Computed values

Crystal & Space group & Case & Functional & Remark & Highest optical phonon frequency at Γ [cm-1] & measured \\
\hline
Ga & Cmce & +2% uniaxial strain along [010] & PBEsol & without LO-TO splitting & 236 & unstrained Ga (Cmce): highest zone-centre phonon = 246 cm⁻¹ (Raman scattering) \\
B2 CoAl & Pm-3m & at 20 GPa & SevenNet-0 (machine-learned potential) & without LO-TO splitting & 335 & - \\
orthorhombic Zr$_{2}$SrBaO$_{6}$ & Pmm2, no. 25 & - & PBE & without LO-TO splitting & 724 & - \\
rock-salt ScN & Fm$\bar{3}$m, no. 225 & under biaxial strain of -1.5% in the (001) plane & PBE & without LO-TO splitting & 337 & ScN (Fm-3m): highest zone-centre phonon = 340.7 cm⁻¹ (film, spectroscopic ellipsometry) \\
WS$_{2}$ & - & freestanding sheet, in-plane strain: -1%, biaxial & GFN1-xTB (tight binding) & without LO-TO splitting & 456 & - \\
AgO & P42/mmc & -0.75% biaxial strain in the (001) plane & PET-OMat-S (machine-learned potential) & without LO-TO splitting & 437 & - \\
trigonal ZnCdSSe & P3m1, no. 156 & under biaxial strain of +1% in the (0001) plane & PBE & without LO-TO splitting & 277 & - \\
orthorhombic AlInPSb & Pmm2, no. 25 & - & PBEsol & without LO-TO splitting & 367 & - \\
tetragonal Fe$_{4}$Pt & I4/mmm, no. 139 & - & EAM (force field) & without LO-TO splitting & 292 & - \\
α-cristobalite SiO2 & P41212 & +1.2% biaxial strain in the (001) plane & PBEsol & without LO-TO splitting & 1190 & unstrained SiO2 (P41212): highest zone-centre phonon = 1196 cm⁻¹ (powder, infrared spectroscopy) \\
tetragonal Rb$_{5}$Cl$_{4}$I & P4/mmm, no. 123 & pressurized to 1 GPa & MACE-MPA-0 (machine-learned potential) & without LO-TO splitting & 181 & - \\
tetragonal TaBaPO$_{2}$ & P4/mmm, no. 123 & - & SevenNet-l3i5 (machine-learned potential) & without LO-TO splitting & 374 & - \\
trigonal Sc$_{3}$Ge$_{2}$Cl & P$\bar{3}$m1, no. 164 & - & PBEsol & without LO-TO splitting & 271 & - \\
AgCu2Sb & P3m1 & - & PET-MAD-S 1.6 (machine-learned potential) & without LO-TO splitting & 209 & - \\
cubic AgHf$_{3}$ & Pm$\bar{3}$m, no. 221 & - & PBEsol & without LO-TO splitting & 162 & - \\
orthorhombic Pb$_{2}$SrBaO$_{6}$ & Cmmm, no. 65 & - & PBE & without LO-TO splitting & 553 & - \\